LDA run on Ga2 O4 Pb1 [Cc], -1.5% biaxial strain parallel to (001) finished: calculated smallest direct gap = 3.389 eV
MACE-MPA-0 (machine-learned potential) run on IrCo2 [P-3m1], -2.4% uniaxial strain along [0001] (remark: not the ground state) finished: volume = 12.3 Å³/atom
AM05 run on Fe1 Ni5 Pd1 Re1 [P4/mmm] finished: volume = 11.5 Å³/atom
GGA-PBE run on Pb4SnSeTe4 [Imm2], +1.2% uniaxial strain along [001] finished: volume = 34.2 Å³/atom
HSE06@PBE run on Na2WO4 (sodium wolframate) [Fd-3m], at 10 GPa finished: calculated smallest direct gap = 6.989 eV
GGA-PBE run on Sc5Al2N7 [R-3m], +1.5% uniaxial strain along [11-20] finished: energy relative to the unstrained cell = 2.464 meV/atom, uniaxial stress, positive in tension = 5.110 GPa
MACE-MPA-0 (machine-learned potential) run on Ge1 Si4 Sn1 [P3m1], ε_[1-100] = -0.75%, uniaxial finished: energy relative to the unstrained cell = 0.380 meV/atom, uniaxial stress, positive in tension = -0.692 GPa
WC run on zinc-blende boron monophosphide [F-43m], +1.6% biaxial strain parallel to (001) finished: calculated smallest direct gap = 3.151 eV [observed: BP (F-43m): smallest direct gap 4.25 eV (film, photo- and electroreflectance)]
HSE06@PBE run on rutile-type zinc(II) fluoride, ε_[001] = -3%, uniaxial finished: calculated band gap = 6.02 eV [observed: unstrained ZnF2 (P42/mnm): band gap 7.0 eV]
optB88-vdW run on ZrTe2 (zirconium(IV) telluride) [P-3m1], +0.75% biaxial strain parallel to (0001) finished: density of states within about 0.2 eV of the Fermi level = 0.279 states/eV per atom, mean Fermi velocity = 3.952 10⁵ m/s, energy relative to the unstrained cell = 0.998 meV/atom, mean in-plane stress, positive in tension = 0.691 GPa
SevenNet-0 (machine-learned potential) run on Hf1 O9 Sr3 Zr2 [Cmmm] finished: lowest optical phonon at the zone centre (negative if imaginary) = -111.2 cm⁻¹
PET-OMat-S (machine-learned potential) run on Na12Au2CuAgO8 [Amm2], -3% biaxial strain in the (001) plane, other dimensions held finished: energy relative to the unstrained cell = 11.09 meV/atom, mean in-plane stress, positive in tension = -3.476 GPa
MACE-MPA-0 (machine-learned potential) run on Mo1 O6 Sr2 Zn1 [Fm-3m], +2.25% biaxial strain parallel to (110) finished: energy relative to the unstrained cell = 9.247 meV/atom, mean in-plane stress, positive in tension = 4.890 GPa
r²SCAN run on Ag2 Au1 In1 [P-6m2] finished: formation energy = 0.00 eV/atom
revPBE run on Cu1 In1 O1 [Aem2], ε_[100] = -2%, uniaxial finished: density of states within about 0.4 eV of the Fermi level = 0.188 states/eV per atom, energy relative to the unstrained cell = 0.178 meV/atom, uniaxial stress, positive in tension = -0.184 GPa
TPSS run on FeSi (iron monosilicide) [P6_3/mmc], initialized in the NiAs-type phase (remark: doubtful) finished: largest spin moment on one atom = 1.090 μB
GGA-PBE run on Hf3 O8 Si1 [P2/m], at 3 GPa finished: electron effective mass = 0.62 m_e
PET-OMat-S+D3(BJ) (machine-learned potential) run on TiSn2SSe5 [P3m1], +3% uniaxial strain along [11-20], other dimensions held finished: energy relative to the unstrained cell = 6.686 meV/atom, uniaxial stress, positive in tension = 2.900 GPa
GGA-PBE run on Cd1 Pb1 Se1 Te1 [R3m] finished: volume = 29.2 Å³/atom
PET-MAD-S 1.6 (machine-learned potential) run on ordered W0.75Mo0.25O3 [Pmm2], -1.6% biaxial strain parallel to (001) (remark: without LO-TO splitting) finished: highest zone-center phonon = 1074 cm-1
GGA-PBE run on Ca1 Zn5 [P6/mmm] finished: density of states within about 0.2 eV of the Fermi level = 0.334 states/eV per atom
SevenNet-0 (machine-learned potential) run on F1 H2 La1 [P6/mmm], ε_[11-20] = -0.8%, uniaxial finished: lowest optical phonon at the zone centre (negative if imaginary) = 41.23 cm⁻¹
LDA run on CoF2 [P42/mnm], -1.6% biaxial strain in the (001) plane finished: volume = 10.7 Å³/atom [observed: unstrained CoF2 (P42/mnm): volume 11.68 Å³/atom (diffraction)]
PET-OMAD-S (machine-learned potential) run on Hg2 Mg1 N2 [P-3m1] (remark: without LO-TO splitting) finished: highest zone-center phonon = 399 cm-1
MACE-MPA-0 (machine-learned potential) run on Bi1 Li1 Ni1 Rh1 [F-43m] finished: formation energy = -0.14 eV/atom
GGA-PBE run on Bi2 Co1 Ni1 O6 [P4mm] finished: density of states within about 0.2 eV of the Fermi level = 0.465 states/eV per atom, spin polarisation near the Fermi level = -48.13 %, largest spin moment on one atom = 0.838 μB
GGA-PBE run on 2H-WSSe finished: calculated smallest direct gap = 1.727 eV [observed: WSSe (alloy, P63/mmc): optical gap 1.77 eV (1 layer, micro-photoluminescence peak)]
LDA (VWN) run on Cd2 Se2 Sn1 Te1 [P3m1] finished: calculated band gap = 0.00 eV
GGA-PBEsol run on Ca2 N3 V1 [C2/c], at 6 GPa finished: lattice constant a = 5.409 Å, lattice constant b = 10.17 Å, lattice constant c = 11.35 Å, density = 3.687 g/cm³, mean distance to the nearest neighbour = 1.963 Å, shortest distance from N to its first shell of neighbours = 1.730 Å [observed: Ca2 N3 V1 (C2/c): a = 5.595, b = 10.41, c = 11.622 Å (powder, 293 K, diffraction, on the paper's own axes)]
LDA run on ordered W0.75Mo0.25S0.5Se1.5 [P3m1] finished: hole mass (harmonic mean over directions) = 1.077 m_e
MACE-MPA-0 (machine-learned potential) run on half-Heusler ScNiSb [F-43m] finished: lowest optical phonon at the zone centre (negative if imaginary) = 197.7 cm⁻¹
r²SCAN run on Al2 As2 In1 P1 [Imm2] finished: lattice constant a = 4.051 Å, lattice constant b = 4.068 Å, lattice constant c = 17.27 Å, density = 4.079 g/cm³, mean distance to the nearest neighbour = 2.454 Å